compound	symmetry	case	experiment	method	remark	result
Ta2O5	Pmmn	C substituting for O (site 3 of 3), 5% C	undoped Ta2O5 (phase not stated): band gap 4.2 eV (300 K)	r2SCAN-L	-	computed largest energy gap near the Fermi level 0.555 eV; computed energy of the lowest unoccupied state relative to the highest occupied state 0.555 eV
Ba2GeAs2	P2_1/c, no. 14	-	-	hybrid DFT (HSE06)	-	computed largest energy gap near the Fermi level 0.913 eV; computed energy of the lowest unoccupied state relative to the highest occupied state 0.913 eV
chalcopyrite CdSiAs2	-	Mn_{Si} center, doped with 25% manganese	undoped CdSiAs2 (I-42d): band gap 1.55 eV	hybrid DFT (HSE06)	-	computed largest energy gap near the Fermi level 0.493 eV; computed energy of the lowest unoccupied state relative to the highest occupied state 0.000 eV; net spin magnetisation per cell 3 μB; max. atomic spin moment m_s 4.016 μB
ferroelectric LiNbO3	-	H_{O} center, substitution level 1/24	undoped LiNbO3 (trigonal, R3c): band gap 4.0 eV	DD-r2SCANH	doubtful	computed largest energy gap near the Fermi level 3.844 eV; net spin magnetisation per cell 1 μB; max. atomic spin moment m_s 0.292 μB